Simulation summary

compound  symmetry  system  functional  volume per atom [Å³ per atom]  measured
C4Ge2Pb3Sn3  No. 25  -2% uniaxial strain along [100]  PBEsol  21  -
AgCu4Pt2Ru  No. 166  -  PET-OMat-S (machine-learned potential)  14  -
In2Ga2SSe3  Pm  -1.2% biaxial strain in the (001) plane  HSE06+D3  26  -
B4MnV2  No. 71  -  PBEsol  8  -
C7Si  No. 115  -  PBEsol  7  -
Pt4S7Se3Zr  No. 156  -  r2SCAN+rVV10  20  -
B2BaNa2O6Sr  No. 8  -1% biaxial strain in the (100) plane  PBEsol  13  -
Al3O14SbSi2Sr3  No. 150  -0.75% biaxial strain in the (0001) plane  r2SCAN  13  -
Ir3Nb4Pt  No. 10  at 5 GPa  r2SCAN  16  -
AsCuNb6P  No. 174  -1.2% biaxial strain in the (0001) plane  r2SCAN+SOC  16  -
CaCoIn  No. 62  at 1 GPa  PBEsol  20  -
PdY3Zn2  No. 123  -2.4% uniaxial strain along [001]  PET-OMat-S (machine-learned potential)  22  -
MoP  No. 187  +1% biaxial strain in the (11-20) plane  HSE06  14  unstrained MoP (P-6m2): volume 14.35 Å³/atom (diffraction)
IrV7  No. 139  -  PBEsol  13  -
CsRbPtH4  I-4m2  -  HSE06  23  -
BaP2Pd  No. 63  -  r2SCAN  21  -
Cu2S4SnZn  No. 40  -  r2SCAN  20  Cu2S4SnZn (I-4): volume 20.02 Å³/atom (293 K, diffraction)
BrOTi  No. 59  -  rVV10  18  volume 18.77 Å³/atom (diffraction)
BTe  No. 164  -  SCAN+rVV10  21  -
PdPt3Se8  No. 148  +0.8% biaxial strain in the (0001) plane  GFN1-xTB (tight binding)  20  -
C2Cl4N3P  No. 63  +0.75% biaxial strain in the (010) plane  LDA  18  -
Al5Ni3PtRu  No. 99  -  MS1  13  -
SrPd2GaAl  I-4m2  -  PET-OMat-S (machine-learned potential)  21  -
ordered Mg0.25Zn0.75Se  No. 115  -  PBEsol+U  23  -
BaGeNa2SSe3  No. 36  -  HSE06  27  -
Cu2PbSiTe4  No. 23  -  PET-OMat-S (machine-learned potential)  29  -
E-phase NiSiTi  -  -2% uniaxial strain along [100]  CHGNet 0.3.0 (machine-learned potential)  13  unstrained NiSiTi (Pnma): volume 13.19 Å³/atom (diffraction)
BiBr6Cs2In  No. 225  -  BEEF-vdW  44  -
C26H16O2  No. 13  -  SevenNet-0+D3(BJ) (machine-learned potential)  9  -
Hf3Si4Ta4Ti  No. 38  -  BEEF-vdW  18  -
IrPtNi2Al4  I4mm  -  r2SCAN  13  -
Al3As2CuSe2  No. 115  -  LDA  22  -